Calculated properties

Task: estimate the PBEsol result for ordered Ti0.5Hf0.5 (Pmm2) (under uniaxial strain of +1% in the [100] direction).
Answer: density of electronic states g(E) within roughly 0.2 eV on either side of the Fermi level 0.918 states/eV per atom, E_strained − E_unstrained 1.162 meV/atom and uniaxial normal stress (compression negative) 2.098 GPa

Task: estimate the PET-OMAD-S (machine-learned potential) result for the hafnium niobium nitride HfNb3N4 (Pm-3m).
Answer: formation energy from the elements -1.37 eV per atom

Task: estimate the GFN1-xTB (tight binding) result for anatase TiO2 (under uniaxial strain of +1% in the [001] direction).
Answer: lowest Γ-point phonon frequency excluding acoustic modes (imaginary reported as negative) -93.92 cm⁻¹

Q: What does PET-OMAD-S (machine-learned potential) give for the sodium lithium tantalum oxide NaLiTa2O6 (R3)?
A: The mean atomic volume is 11.3 Å³/atom.

Q: What does rev-vdW-DF2 give for SnCdO2 (P4/nmm) (on the lattice of SnGeO2)?
A: The average nearest-neighbor distance is 2.165 Å and the mean Cd-site bond distance (CN = 4) is 2.248 Å.

Task: estimate the PET-OMAD-S (machine-learned potential) result for CuTlSe2 (I-42d) (-0.75% biaxial strain in the (110) plane).
Answer: mean atomic volume 24.9 Å³/atom
Experiment gives unstrained CuTlSe2 (I-42d) a volume of 24.81 Å³/atom (diffraction).

Q: What does PBE+U give for Ag2CrNiO4 (C2/c)?
A: The a-axis length is 12.81 Å, the unit-cell edge length b is 6.083 Å, the c-axis lattice parameter is 5.249 Å and the conventional unit-cell parameter β is 106.0 deg.

Task: estimate the PBEsol result for AgRu intermetallic (P-6m2).
Answer: mean atomic volume 14.9 Å³/atom